Calculations on CaCu5-type LaCo5 (+2% biaxial strain in the (0001) plane, other dimensions held) with PBEsol yield a density of states within about 0.2 eV of the Fermi level of 1.633 states/eV per atom, a spin polarisation near the Fermi level of -81.30 %, a largest spin moment on one atom of 1.591 μB and a mean in-plane stress, positive in tension of 5.590 GPa. Experiment gives unstrained LaCo5 (P6/mmm) an ordered moment of 1.76 μB (for Co, 293 K, time-of-flight neutron powder diffraction).
Calculations on hcp Al with vdW-DF yield a density of states within about 0.2 eV of the Fermi level of 0.417 states/eV per atom and a mean Fermi velocity of 15.34 10⁵ m/s.
Calculations on fcc Cu (+3% biaxial strain in the (110) plane, other dimensions held) with WC yield a density of states within about 0.2 eV of the Fermi level of 0.316 states/eV per atom and a mean Fermi velocity of 10.71 10⁵ m/s.
Calculations on TiMo2S3Se3 [P3m1] with optB88-vdW yield a density of states within about 0.2 eV of the Fermi level of 0.135 states/eV per atom.
With WC, we obtain for PtFe3 [R-3m, #166] a density of states within about 0.2 eV of the Fermi level of 0.936 states/eV per atom, a mean Fermi velocity of 3.021 10⁵ m/s, a spin polarisation near the Fermi level of -45.14 % and a largest spin moment on one atom of 2.738 μB. In experiments on PtFe3 (Pm-3m), the ordered moment is 2.7 μB (for Fe).
Calculations on Pt2Si [Fm-3m, #225] with PBEsol yield a density of states within about 0.2 eV of the Fermi level of 0.550 states/eV per atom and a mean Fermi velocity of 5.064 10⁵ m/s.
Calculations on La2CuHfS6 [Fm-3m, #225] with r²SCAN yield a density of states within about 0.2 eV of the Fermi level of 0.296 states/eV per atom.
Calculations on B2 RuSi with r²SCAN (remark: doubtful) yield a density of states within about 0.2 eV of the Fermi level of 0.104 states/eV per atom.
With PBE, we obtain for Heusler Rh2MnSn [Fm-3m, #225] a density of states within about 0.2 eV of the Fermi level of 0.487 states/eV per atom, a mean Fermi velocity of 4.170 10⁵ m/s, a spin polarisation near the Fermi level of 12.71 % and a largest spin moment on one atom of 3.780 μB.
With PBEsol, we obtain for Cu2PdSn [P2_1/m, #11] a density of states within about 0.2 eV of the Fermi level of 0.352 states/eV per atom.
Calculations on NbTi2O6 [C222, #21] with PBEsol yield a density of states within about 0.2 eV of the Fermi level of 0.494 states/eV per atom, a spin polarisation near the Fermi level of 50.85 % and a largest spin moment on one atom of 0.280 μB.
Calculations on NaCuZnO2 [I4mm] (at 7.5 GPa) with PBE yield a density of states within about 0.2 eV of the Fermi level of 0.149 states/eV per atom.
Calculations on TaNb2C3 [Immm, #71] (+1.5% biaxial strain in the (001) plane) with PBE yield a density of states within about 0.2 eV of the Fermi level of 0.354 states/eV per atom, an energy relative to the unstrained cell of 9.905 meV/atom and a mean in-plane stress, positive in tension of 9.239 GPa.
With PBE, we obtain for Lu3NiGa5 [P-62m, #189] (+1% uniaxial strain along [0001]) a density of states within about 0.2 eV of the Fermi level of 0.270 states/eV per atom, an energy relative to the unstrained cell of 0.796 meV/atom and a uniaxial stress, positive in tension of 1.431 GPa.
Calculations on Co6Pd [C2/m, #12] (-2% biaxial strain in the (100) plane) with WC yield a density of states within about 0.2 eV of the Fermi level of 1.041 states/eV per atom, a spin polarisation near the Fermi level of -70.70 % and a largest spin moment on one atom of 1.682 μB.
With PBE, we obtain for Cr [Im-3m] (remark: doubtful) a density of states within about 0.2 eV of the Fermi level of 0.706 states/eV per atom, a mean Fermi velocity of 5.215 10⁵ m/s, a shear modulus (Hill average) of 133.8 GPa, a Young's modulus (Hill average) of 342.9 GPa, an elastic constant C11 of 509.6 GPa and an elastic constant C12 of 137.4 GPa. Experiment gives Cr (Im-3m) a shear modulus of 117 GPa (bcc), a Young's modulus of 279 GPa (293 K), a C11 of 339.8 GPa (bcc, 298 K) and a C12 of 67.8 GPa (single crystal, 300 K).
Calculations on TaNbP2 [Pmm2] with r²SCAN yield a density of states within about 0.2 eV of the Fermi level of 0.168 states/eV per atom.
With PBE, we obtain for TiPtTe4 [P2/m] (at 2 GPa) a density of states within about 0.2 eV of the Fermi level of 0.584 states/eV per atom and a largest spin moment on one atom of 0.000 μB.
With optB86b-vdW, we obtain for ZrTiNb2N4 [R3m] (-1% biaxial strain in the (0001) plane) a density of states within about 0.2 eV of the Fermi level of 0.416 states/eV per atom.
With PBE+D3(BJ), we obtain for VSnS2Se2 [P3m1, #156] (+2.25% biaxial strain in the (0001) plane) a density of states within about 0.2 eV of the Fermi level of 0.334 states/eV per atom, a spin polarisation near the Fermi level of 79.55 %, a largest spin moment on one atom of 1.193 μB, an energy relative to the unstrained cell of 9.093 meV/atom and a mean in-plane stress, positive in tension of 2.908 GPa.
With PBEsol, we obtain for CrFeAs2 [Pmc2_1, #26] (remark: doubtful) a density of states within about 0.2 eV of the Fermi level of 0.576 states/eV per atom and a spin polarisation near the Fermi level of -37.67 %.
With PBEsol, we obtain for NiFe [Pm-3m, #221] (on the lattice of NiZn) a density of states within about 0.2 eV of the Fermi level of 1.622 states/eV per atom, a mean Fermi velocity of 2.629 10⁵ m/s, a spin polarisation near the Fermi level of -78.86 % and a largest spin moment on one atom of 2.761 μB. In experiments on unstrained Fe0.5Ni0.5 (alloy, Fm-3m), the ordered moment is 2.54 μB (single crystal, for Fe, 300 K, disordered, neutron scattering).
Calculations on NiAuMg2 [P4/mmm, #123] (-1% biaxial strain in the (110) plane) with PBE yield a density of states within about 0.2 eV of the Fermi level of 0.448 states/eV per atom, a mean Fermi velocity of 6.783 10⁵ m/s, an energy relative to the unstrained cell of 0.267 meV/atom and a mean in-plane stress, positive in tension of -0.430 GPa.
Calculations on CrB-type YSi [Cmcm] (+2.4% biaxial strain in the (100) plane) with MS2 yield a density of states within about 0.2 eV of the Fermi level of 0.533 states/eV per atom and a mean Fermi velocity of 4.412 10⁵ m/s.